First-principles data

at 0 K, r2SCAN+rVV10 predicts that V4SnO12 [C2] has a largest clamped Pockels coefficient r of 3.63 pm/V, a clamped n³r in the best direction of 28.8 pm/V and a largest clamped n³r over the permittivity along the field of 3.23 pm/V.
r2SCAN+U predicts that MnBa2TeO6 [Fm-3m] has a calculated least direct gap of 1.56 eV.
Eliashberg theory (on r2SCAN's linear response, with PBEsol's spin-orbit correction) predicts that In5Pt2K [Immm] (spin-orbit: if heavy) has a superconducting temperature by isotropic Eliashberg theory in r2SCAN, with any correction for spin-orbit coupling of 0.4 K, a superconducting temperature by anisotropic Eliashberg theory in r2SCAN, with any correction for spin-orbit coupling of 0.5 K, an electron-phonon coupling λ of 0.476, a logarithmic mean energy of the phonons that couple of 7.7 meV, a Sommerfeld coefficient γ in r2SCAN, with any correction for spin-orbit coupling of 9.84 mJ/(mol K²) and a London penetration depth without defects in r2SCAN, with any correction for spin-orbit coupling of 58 nm.
DFT (r2SCAN) predicts that the TiY8N6 (0001) surface [R-3] has a surface energy of 0.97 J/m².
r2SCAN+rVV10 predicts that double perovskite TaInBa2O6 has a shear modulus of 92 GPa and a Young's modulus of 233 GPa.
phonons alone in PBEsol, at 300 K predicts that Bi4Sb3Te [Pm] has a mean free path of electrons at 300 K of 5.14 nm.
r2SCAN, from the optical spectrum predicts that Ru2Mn2Cu3CaO12 [C2/m] has a plasma energy of the free electrons of 1.63 eV.
HSE06 with spin-orbit coupling where it matters, averaged at 300 K, over all directions predicts that Ru2NaRb3O8 [P-3m1] (remark: without spin-orbit coupling) has a mean hole mass in HSE06 of 21.66 mₑ.
DFT (r2SCAN) gives Co2GdBaO5 [P4/mmm] a formation energy of -2.32 eV per atom.
r2SCAN+U with the gap of HSE06, with independent particles predicts that HfGeVO6 [P2/c] (gap: HSE06, wavelength: 365, period: 100, width: 30, height: 150) has a film's refractive index n at 365 nm of 2.34 and a film's extinction coefficient k at 365 nm of 0.10.
hybrid DFT (HSE06) gives In2ZnCu2Se5 [Cm] a net magnetic moment of 0.00 μB per atom.
G0W0 from r2SCAN predicts that CuAu-I In0.5Al0.5As has an electrons' onset of fast impact ionisation by G0W0 of 5.66 eV, a calculated band gap by G0W0, as the ionisation rates use it of 1.65 eV, a holes' onset of fast impact ionisation by G0W0 of 4.7 eV and a lifetime of electrons 15 eV above the conduction bottom by G0W0 of 0.49 fs.
DFT (r2SCAN) predicts that Sc2SiS [I41/amd] has a volume of 19.2 Å³ per atom.
DFT (r2SCAN) gives In3AuO6 [P-1] a bulk modulus of 171 GPa.
DFT (r2SCAN) gives BaSiTeO6 [P312] a lattice thermal conductivity along a at 300 K by the Boltzmann equation in r2SCAN of 10.58 W/(m K), a lattice thermal conductivity along b at 300 K by the Boltzmann equation in r2SCAN of 10.58 W/(m K), a lattice thermal conductivity along c at 300 K by the Boltzmann equation in r2SCAN of 4.85 W/(m K), a free path beyond which half of the heat is carried at 300 K by the Boltzmann equation in r2SCAN of 28.0 nm, a mean lattice thermal conductivity with one isotope of each element at 300 K by the Boltzmann equation in r2SCAN of 8.78 W/(m K) and a share of the heat-carrying phonons' scattering that is by four-phonon collisions at 300 K by the Boltzmann equation in r2SCAN of 5.3 %.
Boltzmann equation in r2SCAN gives Y5GaTe5 [C2/m] (remark: without scattering by electrons; metallic, and in good metals electrons carry most of the heat; the lattice part leaves out scattering by electrons, so may be too high) a ratio of the best direction's lattice thermal conductivity to the worst's at 300 K by the Boltzmann equation in r2SCAN of 1.97, a lattice thermal conductivity in its worst direction at 300 K by the Boltzmann equation in r2SCAN of 3.91 W/(m K) and a mean lattice thermal conductivity in r2SCAN at 300 K of 5.3 W/(m K).
an optimally tuned hybrid (PBE-based) gives Al2Mg2Se3S2 [P-3m1] a tuned share of exact exchange at short range of 37.5 % and a spread of the Wannier function that it's tuned on of 2.33 Å².
DFT (r2SCAN) gives the NiDy2As2 (10-14) surface [P63/mmc] (treated as non-magnetic) a surface energy of 1.21 J/m².
r2SCAN+rVV10 predicts that Sn4SbTe3 [I4/mmm] has a shear modulus of 24 GPa and a Young's modulus of 62 GPa.
r2SCAN+rVV10 gives the Cs2O2Br (2 0 -1) surface [C2/m] (remark: perhaps lowered by a distortion) a surface energy of 0.24 J/m².
DFT (r2SCAN) gives PdSr4O6 [R-3c] a volume of 14.8 Å³ per atom.
Boltzmann equation in the hybrid HSE06 gives CrY2SbO7 [Imma] (temperature: 300) (remark: without scattering by spins) a mean lattice thermal conductivity at 300 K by the Boltzmann equation in HSE06 of 3.16 W/(m K), a lattice thermal conductivity in its worst direction at 300 K by the Boltzmann equation in HSE06 of 2.73 W/(m K) and a ratio of the best direction's lattice thermal conductivity to the worst's at 300 K by the Boltzmann equation in HSE06 of 1.32.
Measurements on AgF (Fm-3m) find an electronic permittivity of 2.99. PBE0 gives B2 AgF an electronic permittivity of 3.75, a lowest optical vibration at Γ of 124 cm⁻¹ and a highest vibration at Γ, with the longitudinal shift of 282 cm⁻¹.
DFT (r2SCAN) gives the Co2Sc5 (3 0 -1) surface [C2/c] (treated as non-magnetic) a work function of 3.12 eV.